[HSEsol] In2O5Ti in Pnma: calculated bandgap energy = 3.8 eV
[HSE06] InNaTe2 in I4/mcm: calculated bandgap energy = 1.4 eV
[r2SCAN] CuMgV2O7 in P2/c: calculated bandgap energy = 1.4 eV
[HSE06 with spin-orbit coupling] BiSb2Se4 in Cmcm: calculated bandgap energy = 0.0 eV
[HSE06] IrSbSe4 in C2/m: calculated bandgap energy = 0.0 eV
[HSE06] Ag8F28Sc4VZn3 in P-1: calculated bandgap energy = 0.2 eV
[DD-RSH-CAM with spin-orbit coupling] HfO4W in P-1: calculated bandgap energy = 1.8 eV
[HSE06] tetragonal spinel LiNbO4Zn: calculated bandgap energy = 4.6 eV
[HSE06] MgN6Ti5 in C2/m: calculated bandgap energy = 0.0 eV
[HSE06] AsCa2MgN in P21/m: calculated bandgap energy = 1.8 eV
[an optimally tuned hybrid with spin-orbit coupling] AlAs3Ca3 in Pnma: calculated bandgap energy = 1.6 eV
[evGW0] O4Sn2Ti in P42/mbc: calculated bandgap energy = 2.7 eV; vs lab value: optical gap = 1.5 eV (roughly, the onset of the photovoltage, at an unstated temperature, by surface photovoltage spectroscopy, on a powder)
[HSE06] Ba16RhZr3Ti12O48 in R3m: calculated bandgap energy = 1.7 eV
[HSE06] Cu2SnTe4Tl2 in Fmm2: calculated bandgap energy = 0.8 eV
[r²SCANh] CaLu2ZrN4 in Cmmm: calculated bandgap energy = 1.0 eV
[HSE06+D3] K2Te2Zn in Ibam: calculated bandgap energy = 2.9 eV; vs lab value: band gap = 3.0 eV (powder, optical)
[r²SCAN+rVV10] F6Hg2Ni2O in Fd-3m: calculated bandgap energy = 0.4 eV
[HSE06] GdI6KNa2 in C2: calculated bandgap energy = 4.1 eV
[r2SCAN] Ir3Sn7 in Im-3m: calculated bandgap energy = 0.0 eV
[DD-r²SCANH with spin-orbit coupling] BeO2Zn in Pna21: calculated bandgap energy = 6.2 eV
[r2SCAN] Nb3VMo3Ru in Pmmm, no spin: calculated bandgap energy = 0.0 eV
[HSE06] NdTaO4 in P2/c (remark: 4f levels left out): calculated bandgap energy = 5.6 eV
[HSE06] Ca3SnTe4 in R-3m: calculated bandgap energy = 1.9 eV
[r2SCAN] YFe2GaC in Cmcm: calculated bandgap energy = 0.0 eV
[DD-r²SCANH with spin-orbit coupling] AsCdPSi in I212121: calculated bandgap energy = 1.9 eV
[r²SCANh] Mg15N24PbTa8 in P1: calculated bandgap energy = 2.7 eV
[HSE06] GaIn7Se16Te4 in I-4: calculated bandgap energy = 2.1 eV
[HSE06] KLiTe2 in I-4m2: calculated bandgap energy = 1.1 eV
[r2SCAN] Cu2N4Sr5 in P4/ncc: calculated bandgap energy = 0.2 eV
[HSE06] Cu2CdGeSeS3 in Cm: calculated bandgap energy = 1.4 eV
[HSE06] honeycomb-ordered Na3Ni2O6Sb: calculated bandgap energy = 4.1 eV
[G0W0@HSE06 with spin-orbit coupling] SSeSi in P21/c, start: HSE06: calculated bandgap energy = 4.7 eV